{"compound": "SnGeTe2", "space_group": "C2/m", "system": "C2/m order", "method": "r2SCAN", "lattice constant a [Å]": 22.60, "lattice constant b [Å]": 4.369, "lattice constant c [Å]": 7.654, "density [g/cm³]": 6.244, "mean distance to the nearest neighbour [Å]": 3.010, "β of the conventional cell [°]": 109.5}
{"compound": "GeSi11", "space_group": "R3", "method": "PET-OMat-S (machine-learned potential)", "bulk modulus [GPa]": 85}
{"compound": "HfReS3Se", "space_group": "P3m1", "method": "PBE+D3(BJ)", "volume [Å³/atom]": 19.9}
{"compound": "α-Si3N4", "space_group": "P31c", "system": "biaxial ε_∥ = +0.8%, (11-20) plane", "method": "PBE", "energy relative to the unstrained cell [meV/atom]": 1.851, "mean in-plane stress, positive in tension [GPa]": 3.505}
{"compound": "wurtzite InAs", "space_group": "P6_3mc", "method": "PBEsol", "volume [Å³/atom]": 28.8, "experiment": "InAs (F-43m): volume = 27.79 Å³/atom (diffraction)"}
{"compound": "tungsten sulfide WS2", "system": "2D sheet, uniaxial strain ε_xx = +3%, x ∥ shortest lattice vector", "method": "PBEsol", "density of states within about 0.2 eV of the Fermi level [states/eV per atom]": 0.275, "energy relative to the unstrained cell [meV/atom]": 8.766, "uniaxial stress, positive in tension [N/m]": 3.009}
{"compound": "Si8CGe7", "space_group": "C2", "system": "biaxial ε_∥ = -0.75%, (001) plane", "method": "PBEsol", "remark": "doubtful: the gap is so narrow that the bands may be inverted", "hole mass (harmonic mean over directions) [m_e]": 0.205}
{"compound": "strontium selenide SrSe2", "space_group": "I4/mmm", "method": "PBE+D3(BJ)", "remark": "without LO-TO splitting", "highest zone-center phonon [cm-1]": 254}
{"compound": "SnGe", "space_group": "F-43m", "method": "LDA (VWN)", "computed band gap [eV]": 0.00}
{"compound": "copper nickel oxide CuNi2O4", "space_group": "Fd-3m", "system": "biaxial ε_∥ = -0.8%, (001) plane", "method": "MACE-MPA-0 (machine-learned potential)", "volume [Å³/atom]": 10.0}
{"compound": "MoNbW2Ge2Si6", "space_group": "Pm", "system": "biaxial ε_∥ = +2%, (001) plane", "method": "PET-MAD-S 1.6 (machine-learned potential)", "energy relative to the unstrained cell [meV/atom]": 12.84, "mean in-plane stress, positive in tension [GPa]": 7.202}
{"compound": "titanium tantalum niobium nitride TiTaNbN3", "space_group": "C2/m", "method": "rSCAN", "density of states within about 0.4 eV of the Fermi level [states/eV per atom]": 0.424}
{"compound": "Pb2ZrSnO6", "space_group": "Pmm2", "system": "-1% biaxial strain in the (001) plane", "method": "optB88-vdW", "hole mass (harmonic mean over directions) [m_e]": 0.664}
{"compound": "Al3PAsSb", "space_group": "Cm", "system": "+4.5% equibiaxial strain in (001), other strain components zero", "method": "PBEsol", "remark": "doubtful", "static dielectric constant": 13.3}
{"compound": "manganese platinum antimonide MnPtSb", "space_group": "F-43m", "method": "PBEsol", "elastic Debye temperature [K]": 216.0}
{"compound": "Zr4AgCu", "space_group": "C2/m", "system": "+1.5% uniaxial strain along [010]", "method": "PBEsol", "volume [Å³/atom]": 19.8}